Sn4SSe2Te [Pmm2], +2% biaxial strain in the (001) plane
functional: DFT (LDA)
volume: 27.5 Å3/atom

Al₃NiRu₂ [Pmmm], +2.25% axial strain in the [100] direction
functional: PET-MAD-S 1.6 (machine-learned potential)
volume: 12.9 Å3/atom

Ni₃CoPrC [P6/mmm]
functional: DFT-PBE
volume: 12.9 Å3/atom

NbTa₆C₇ [Immm], biaxially strained by +0.5% in the (001) plane
functional: DFT-PBEsol
volume: 11.0 Å3/atom

H2CdO2 [P-3m1], +1% biaxial strain in the (0001) plane
functional: PBE+D3(BJ)
volume: 10.1 Å3/atom
expt.: unstrained H2CdO2 (Cm): volume = 9.85 Å³/atom (diffraction)

CuSbF₄ [Cmmm], at p = 8 GPa
functional: SevenNet-0 (machine-learned potential)
remark: doubtful: it relaxed to a cell whose proportions differ from the given one's by over 8%
volume: 13.8 Å3/atom

CdCsF₃ [Pm3̄m]
functional: PET-OMat-S+D3(BJ) (machine-learned potential)
volume: 18.6 Å3/atom

delta-AuSn [P63/mmc], +2% uniaxial strain along [11-20]
functional: DFT (r2SCAN)
volume: 23.1 Å3/atom
expt.: unstrained AuSn (P63/mmc): volume = 22.35 Å³/atom (diffraction)

B2 RuSc, biaxially strained by +1% in the (111) plane
functional: PET-OMAD-S (machine-learned potential)
volume: 16.0 Å3/atom
expt.: unstrained RuSc (Pm-3m): volume = 16.43 Å³/atom (diffraction)

Fe [Im-3m], +1.6% biaxial strain in the (001) plane
functional: MACE-MPA-0 (machine-learned potential)
volume: 12.1 Å3/atom
expt.: unstrained Fe (Im-3m): volume = 11.77 Å³/atom (300 K, diffraction)

C [Ia-3], +2.4% biaxial strain in the (110) plane
functional: SCC-DFTB (tight binding)
volume: 5.8 Å3/atom
expt.: unstrained C (Fd-3m): volume = 5.67 Å³/atom (323 K, diffraction)

selenospinel Rh₂CuSe₄, biaxially strained by -1% in the (110) plane
functional: CHGNet 0.3.0 (machine-learned potential)
volume: 20.0 Å3/atom

MoTi [Cmmm], +0.5% axial strain in the [010] direction
functional: SevenNet-l3i5 (machine-learned potential)
volume: 16.1 Å3/atom

CuAu-type In₀.₅Ga₀.₅As, biaxially strained by -0.8% in the (001) plane
functional: DFT (r2SCAN)
volume: 25.3 Å3/atom

Zr2TiSnS8 [C2/m], +1.6% biaxial strain in the (100) plane
functional: PET-MAD-S 1.6 (machine-learned potential)
volume: 23.4 Å3/atom

AgCuPdSn [R3m]
functional: DFT (r2SCAN)
volume: 16.3 Å3/atom

GeSi₄C₄Sn [P3m1], biaxially strained by -1.6% in the (112̄0) plane
functional: DFT-PBE
volume: 13.2 Å3/atom

CdPTe₃ [C2/m], biaxially strained by +3.6% in the (001) plane
functional: PET-OMAD-S+D3(BJ) (machine-learned potential)
volume: 28.5 Å3/atom

V₂Ti₂CN [C2/m], biaxially strained by -0.5% in the (001) plane
functional: GFN1-xTB (tight binding)
volume: 11.0 Å3/atom

TiGeSi [F222], biaxially strained by -1% in the (001) plane
functional: DFT-PBE
volume: 15.0 Å3/atom

L12 Pd₃Ti
functional: SevenNet-l3i5 (machine-learned potential)
volume: 15.2 Å3/atom
expt.: volume = 13.94 Å³/atom (diffraction)

ordered Cd₀.₅Zn₀.₅O [Pmc2₁], +1.5% axial strain in the [100] direction
functional: PET-OMat-S (machine-learned potential)
volume: 14.6 Å3/atom

SrSi₂ [P4₁32]
functional: SevenNet-0 (machine-learned potential)
volume: 23.6 Å3/atom
expt.: volume = 23.26 Å³/atom (diffraction)

Al₄P₂AsSb [Pmm2]
functional: PBE+D3(BJ)
volume: 22.9 Å3/atom